DFT results

Crystal  Space group  Functional  Result  expt.
AlAs (aluminum arsenide)  -  r²SCAN  Hill-averaged Poisson ratio 0.255; theoretical Vickers hardness (H<sub>v</sub>, empirical model) 6.764 GPa; polycrystalline longitudinal elastic wave velocity v<sub>l</sub> 6.076 km/s; transverse sound velocity v<sub>t</sub> of the polycrystalline aggregate 3.486 km/s; Θ<sub>D</sub> (elastic) 405.6 K  Poisson's ratio 0.26 (zincblende), microindentation hardness 4.8 GPa, longitudinal speed of sound 5.7 km/s (approximate, derived from GaAs/AlAs superlattice line frequencies with elastic model, along growth axis, Raman folded acoustic phonons), Debye temperature 417 K (sphalerite)
cubic BAs  F-43m  rev-vdW-DF2  Hill-averaged Poisson ratio 0.146; theoretical Vickers hardness (H<sub>v</sub>, empirical model) 18.75 GPa; polycrystalline longitudinal elastic wave velocity v<sub>l</sub> 7.643 km/s; transverse sound velocity v<sub>t</sub> of the polycrystalline aggregate 4.920 km/s; Θ<sub>D</sub> (elastic) 669.2 K  Poisson's ratio 0.22 (cubic), Knoop hardness 19 GPa, Debye temperature 800 K (zincblende)
TiSiO4  F-43m  GGA-PBE  Hill-averaged Poisson ratio 0.393; polycrystalline longitudinal elastic wave velocity v<sub>l</sub> 8.866 km/s; transverse sound velocity v<sub>t</sub> of the polycrystalline aggregate 3.728 km/s; Θ<sub>D</sub> (elastic) 455.4 K  -
Mg2Si  Fm-3m  vdW-DF-cx  Hill-averaged Poisson ratio 0.188; polycrystalline longitudinal elastic wave velocity v<sub>l</sub> 7.852 km/s; transverse sound velocity v<sub>t</sub> of the polycrystalline aggregate 4.869 km/s; Θ<sub>D</sub> (elastic) 572.6 K  Poisson's ratio 0.18, Debye temperature 578 K (from elastic constants, from measured elastic constants)
cubic Na<sub>6</sub>CdI<sub>8</sub>  Fm-3m  r²SCAN+D3(BJ)  Hill-averaged Poisson ratio 0.249; polycrystalline longitudinal elastic wave velocity v<sub>l</sub> 2.693 km/s; transverse sound velocity v<sub>t</sub> of the polycrystalline aggregate 1.558 km/s; Θ<sub>D</sub> (elastic) 158.7 K  -
MgCu2-type SrAl2  Fd-3m  r²SCAN  Hill-averaged Poisson ratio 0.186; polycrystalline longitudinal elastic wave velocity v<sub>l</sub> 5.648 km/s; transverse sound velocity v<sub>t</sub> of the polycrystalline aggregate 3.509 km/s; Θ<sub>D</sub> (elastic) 402.0 K  -
cubic CsAlSe<sub>2</sub>  Fd-3m  GGA-PBEsol  Hill-averaged Poisson ratio 0.403; polycrystalline longitudinal elastic wave velocity v<sub>l</sub> 3.363 km/s; transverse sound velocity v<sub>t</sub> of the polycrystalline aggregate 1.355 km/s; Θ<sub>D</sub> (elastic) 135.7 K  -
cubic LiAgS  F-43m  MS2  Hill-averaged Poisson ratio 0.364; polycrystalline longitudinal elastic wave velocity v<sub>l</sub> 4.206 km/s; transverse sound velocity v<sub>t</sub> of the polycrystalline aggregate 1.944 km/s; Θ<sub>D</sub> (elastic) 249.9 K  -